Calculations on yttrium sesquitelluride in Fddd, no. 70 with r2SCAN+rVV10 yield a formation energy of -1.69 eV atom⁻¹. With r2SCAN+rVV10, we obtain for Sr$_{3}$Zn$_{2}$Bi$_{4}$ in C2/m, no. 12 a formation energy of -0.70 eV atom⁻¹. Calculations on cubic nickel diselenide with DFT (r2SCAN) yield a formation energy of -0.33 eV atom⁻¹. As measured, it has a formation enthalpy of -109 kJ/mol (give or take 0.044, at 298 K). With DFT (r2SCAN), we obtain for CaCoC in P21/c a formation energy of -0.12 eV atom⁻¹. With DFT (r2SCAN), we obtain for Sc$_{12}$Ni$_{6}$Bi in R$\bar{3}$, no. 148 a formation energy of -0.42 eV atom⁻¹. Calculations on CaY$_{2}$O$_{4}$ in Fd$\bar{3}$m, no. 227 with PBE0 yield a formation energy of -3.49 eV atom⁻¹. With DFT (r2SCAN), we obtain for ThCo2Sn2 in P4/nmm a formation energy of -0.26 eV atom⁻¹. Calculations on Pt3Cd2 in P4/m with DFT (r2SCAN) yield a formation energy of -0.32 eV atom⁻¹. With DFT (r2SCAN), we obtain for La$_{5}$As$_{4}$S in I4/m, no. 87 a formation energy of -1.99 eV atom⁻¹. Calculations on VFe6Ge in R-3m with DFT (r2SCAN) yield a formation energy of -0.09 eV atom⁻¹. With r2SCAN+rVV10, we obtain for Nb$_{2}$S$_{9}$ in P$\bar{1}$, no. 2 a formation energy of -0.68 eV atom⁻¹. With DFT (r2SCAN), we obtain for rhombohedral lanthanum oxyfluoride a formation energy of -4.16 eV atom⁻¹. Measurements on LaOF (R-3m) find a formation enthalpy of -1211 kJ/mol (powder, 298 K, oxide melt drop solution calorimetry).